How well do first-principles methods describe Pr2OSe2 (P21/c)?

Volume: calculated: r2SCAN 24.08 Å³/atom; HSE06 23.93 Å³/atom | lab: 23.31 Å³/atom (diffraction)